Task: estimate the PBEsol result for orthorhombic Mg2MoO5 (Cmcm, #63).
Answer: threshold energy for strong absorption (10 per micrometer) 2.818 eV, optical reflectivity at a wavelength of 589 nm 19.07 %, index of refraction at 589 nm 2.550, absorption index k at 589 nm 0.004, index of refraction at 193 nm 1.601 and absorption index k at 193 nm 0.429

Task: estimate the PBEsol result for tetragonal Mo6SnGe (P4/mmm, #123).
Answer: V/N 15.6 A^3/atom

Task: estimate the SevenNet-l3i5 (machine-learned potential) result for MgAgZn2Se4 (C2).
Answer: energy difference ΔE with respect to the I-42m ordered configuration -8.681 meV atom⁻¹

Q: What does r2SCAN+D3(BJ) give for monoclinic C4H9NO4Se (Pc, #7)?
A: The harmonic mean of the directional hole effective masses is 2.262 m_e.

Q: What does PBEsol give for CsHgCoH6 (P312) (at 3 GPa)?
A: The V/N is 12.4 A^3/atom.

Task: estimate the PBEsol result for trigonal K2RuCl6 (potassium hexachlororuthenate(IV)) (P-3m1, #164).
Answer: optical reflectivity at a wavelength of 589 nm 10.78 %, index of refraction at 589 nm 1.832, absorption index k at 589 nm 0.440, index of refraction at 193 nm 1.275 and absorption index k at 193 nm 0.503

Task: estimate the HSE06 result for orthorhombic CdHgS2 (Pna21, #33) ((001) plane strained biaxially by +0.75%).
Answer: conduction-band effective mass 0.12 m_e

Q: What does PBEsol give for trigonal CuCoRhF6 (P312, #149) (++− spin pattern)?
A: The net magnetic moment μ is 0.11 Bohr magnetons per atom.

Task: estimate the PET-MAD-S 1.6 (machine-learned potential) result for trigonal CaYLi2Sn2 (P-3m1, #164).
Answer: C44 28.59 GPa, isotropic Poisson ratio (VRH) 0.198, speed of sound (longitudinal, polycrystalline) 4.379 km s⁻¹, aggregate shear-wave velocity V_S 2.687 km s⁻¹ and Debye temperature derived from elastic moduli 304.6 K

Q: What does r²SCAN give for tetragonal TiAu2In (P4/mmm, #123)?
A: The frequency of the lowest Γ-point optical mode (negative values denote imaginary frequencies) is 59.02 1/cm.

Task: estimate the r2SCAN+D4 result for rhombohedral InGaZnO4 (IGZO) (R3m, #160) ((11-20) plane strained biaxially by +1.5%).
Answer: calculated minimum direct energy gap 1.587 eV
In the lab, unstrained InGaZnO4 (R-3m) shows a band gap of 3.27 eV (powder, optical gap).

Q: What does r²SCAN give for SnSi3O8 (C2)?
A: The V/N is 15.1 A^3/atom.

Task: estimate the HSE06 result for monoclinic RbZn2Br5 (C2, #5).
Answer: V/N 35.4 A^3/atom

Q: What does PBEsol give for Mn2Fe4CoNi5 (Pmm2) (+1% uniaxial strain along [010])?
A: The distance from Co to its farthest first-shell neighbor is 2.486 Å and the average strain perpendicular to the loading direction is -0.362 %.

Q: What does r²SCAN give for trigonal Nb4MoSi3C8 (P3m1, #156) ((0001) plane strained biaxially by -0.8%)?
A: The strain component in the direction normal to (0001) is 0.523 %.

Task: estimate the r²SCAN result for Mg3PtPd8 (R-3m).
Answer: C33 234.6 GPa, C44 14.01 GPa, isotropic Poisson ratio (VRH) 0.396, speed of sound (longitudinal, polycrystalline) 4.451 km s⁻¹, aggregate shear-wave velocity V_S 1.845 km s⁻¹ and Debye temperature derived from elastic moduli 241.9 K

Q: What does MS0 give for NpCl3 (P63/m) (+1.5% uniaxial strain along [0001])?
A: The net magnetic moment μ is 1.00 Bohr magnetons per atom.

Q: What does MS-PBEl give for trigonal VWS3Se (P3m1, #156) (pressurized to 6 GPa)?
A: The net magnetic moment μ is 0.15 Bohr magnetons per atom.

Task: estimate the PBEsol result for orthorhombic ScRhGa (Pnma, #62).
Answer: N(E) within ~0.4 eV of E_F 0.640 states/eV per atom, Voigt–Reuss–Hill shear modulus 33.66 GPa, E_Hill 93.07 GPa, isotropic Poisson ratio (VRH) 0.383, speed of sound (longitudinal, polycrystalline) 4.939 km s⁻¹ and aggregate shear-wave velocity V_S 2.154 km s⁻¹

Task: estimate the GW (G₀W₀@r2SCAN) result for triclinic HgAlBr4 (P-1, #2).
Answer: calculated E_g 4.30 eV

Task: estimate the r²SCAN result for trigonal CsCrSO6 (P312, #149) (magnetic configuration: parallel).
Answer: V/N 14.6 A^3/atom

Q: What does rVV10 give for triclinic C4H8N3O4As (P1, #1) (pressurized to 2 GPa)?
A: The V/N is 8.9 A^3/atom.

Task: estimate the HSE06 result for K2NiF4-type Ca2SiO4 (I4/mmm).
Answer: unit-cell edge length a 3.569 Å, length of lattice vector c 11.65 Å, D_calc 3.854 g/cm^3, mean nearest-neighbour (NN) spacing 1.943 Å, min. Si–1NN distance 1.785 Å and distance from Si to its farthest first-shell neighbor 1.803 Å
As measured, Ca2SiO4 (I4/mmm) has a = 3.564, c = 11.66 Å (α_HP). As measured, Ca2SiO4 (phase not stated) has a density of 3.27 g/cm³.

Q: What does HSEsol give for monoclinic Cu2ZnSi2 (C2/m, #12) ((001) plane strained biaxially by -2%)?
A: The N(E) within ~0.2 eV of E_F is 0.212 states/eV per atom and the mean in-plane stress (negative in compression) is -4.203 GPa.

Task: estimate the PET-MAD-S 1.6 (machine-learned potential) result for trigonal In6P3AsSb2 (P3m1, #156).
Answer: heat of formation -0.28 eV/atom

Q: What does SOGGA give for tetragonal CuHf2Sb3 (P-4m2, #115) (remark: doubtful: the k-mesh, or the interpolation on it, may be too coarse)?
A: The N(E) within ~0.2 eV of E_F is 0.572 states/eV per atom.

Task: estimate the PBEsol result for tetragonal Co2Ni9As (P4/mmm, #123) ((001) plane strained biaxially by -1.6%).
Answer: calculated E_g 0.00 eV

Task: estimate the r²SCAN result for triclinic Li2ScGaSe2Te2 (P1, #1).
Answer: harmonic mean of the directional hole effective masses 0.684 m_e

Q: What does revTPSS give for ScIn2SiS2 (C2/c) (at 2 GPa)?
A: The N(E) within ~0.4 eV of E_F is 0.274 states/eV per atom.

Q: What does PBEsol+D3(BJ) give for tetragonal Sr2Zn3Al5 (P-4m2, #115) ((110) plane strained biaxially by +1.5%)?
A: The calculated E_g is 0.00 eV.

Task: estimate the r²SCAN result for B2Al5P7 (R3m) (at 8 GPa).
Answer: relative change in volume ΔV/V_0 -6.827 %

Q: What does PBEsol give for trigonal HgZn3S4 (P3m1, #156)?
A: The calculated E_g is 0.83 eV.